| crystal | symmetry | system | observed | functional | remark | result |
|---|---|---|---|---|---|---|
| Fe7Co | Im-3m | -1.2% biaxial strain in the (001) plane | - | DFT-PBEsol | - | density ρ 8.643 g/cm3; mean NN distance 2.412 angstrom; shortest Co–neighbor distance in the first coordination shell 2.412 angstrom; longest Co bond length in the first coordination shell 2.412 angstrom; perpendicular strain ε⊥ along the (001) normal 1.264 % |
| Pb4As | I4/mmm, No. 139 | under +3% shear between [100] and [001] | - | DFT (LDA) | - | DOS near EF (about ±0.2 eV) 0.490 states/eV per atom; ΔE vs. the undeformed cell 1.470 meV per atom; shear stress 0.632 GPa |
| CoGe | P63/mmc | - | - | PET-OMat-S (machine-learned potential) | - | G_Hill 52.95 GPa; modulus of elasticity (Hill average) 142.5 GPa; relative energy vs. the P213 polymorph 42.65 meV per atom |
| YSc4N5 | R-3m, No. 166 | - | - | DFT-PBE | - | volume 12.2 Å³ per atom |
| L10 NiFe | P4/mmm, No. 123 | under biaxial strain of +2% in the (001) plane, other dimensions fixed | - | DFT-r2SCAN | - | calculated energy band gap 0.00 eV |
| LaLuScAlO6 | R3 | - | - | DFT-PBEsol | - | volume 12.6 Å³ per atom |
| SiWO5 | I4mm, No. 107 | under an applied pressure of 20 GPa | - | HSE06@PBE | - | calculated energy band gap 3.64 eV |
| PdTa2S4Se2 | - | sheet, +0.5% biaxial strain in its plane | - | DFT-PBEsol | - | DOS near EF (about ±0.2 eV) 0.136 states/eV per atom |
| MnCoS | P-43m, No. 215 | - | - | BLYP | - | net magnetization 1.17 μB per atom |
| PbCdS2O6 | Pm, No. 6 | ε_biax = +1.5% in the (001) plane | - | DFT-PBEsol | - | volume 13.7 Å³ per atom |
| ZrPtS4 | P2/m, No. 10 | same cell size and shape as TiPtS4 | - | PET-OMAD-S+D3(BJ) (machine-learned potential) | without LO-TO splitting | highest Γ-point phonon frequency 385 cm-1 |
| InAlO3 | C2/m, No. 12 | - | - | DFT-PBE | - | me* 0.24 m_e |
| HgClI | P-4m2 | +3% shear strain between [100] and [001] | - | PBE+D3(BJ) | - | mean NN distance 2.668 angstrom; shortest Hg–neighbor distance in the first coordination shell 2.514 angstrom; longest Hg bond length in the first coordination shell 2.858 angstrom |
| PbHg2ZnTe4 | Amm2, No. 38 | - | - | DFT-PBEsol | - | volume 35.6 Å³ per atom |
| In2S3 | R-3c, No. 167 | - | In2S3 (β, I41/amd): band gap = 2.1 eV (indirect) | AM05 | - | calculated energy band gap 0.52 eV |
| Ba2ZrTiO6 | Amm2, No. 38 | under uniaxial strain of +0.5% in the [100] direction | - | DFT-PBE | - | longest Ti bond length in the first coordination shell 1.983 angstrom; average transverse strain -0.160 % |
| InGa5Sc2N8 | P-42m, No. 111 | under uniaxial strain of -2% in the [001] direction | - | GFN1-xTB (tight binding) | - | volume 11.8 Å³ per atom |
| HfZrTi3N5 | Imm2, No. 44 | - | - | PET-OMat-S (machine-learned potential) | - | E_form -1.76 eV atom⁻¹ |
| ordered Na0.25Cs0.75H | Pmmm, No. 47 | - | - | rSCAN | - | me* 0.49 m_e |
| CsAu | Pm-3m, No. 221 | - | volume = 38.60 Å³/atom (293 K, diffraction) | PBE+D3(BJ) | - | volume 38.3 Å³ per atom |
| InSbSeTe2 | - | free-standing 2D crystal | - | RPBE+D3 | - | calculated energy band gap 0.63 eV |
| TaMoTe4 | - | sheet, +1% biaxial strain in its plane | - | DFT-PBEsol | - | E_vac − EF 5.06 eV |
| KScZr2O6 | Amm2 | - | - | MACE-MPA-0 (machine-learned potential) | without LO-TO splitting | highest Γ-point phonon frequency 772 cm-1 |
| PbHfO2S | P4/mmm | at 12 GPa | - | DFT-r2SCAN | - | me* 0.17 m_e |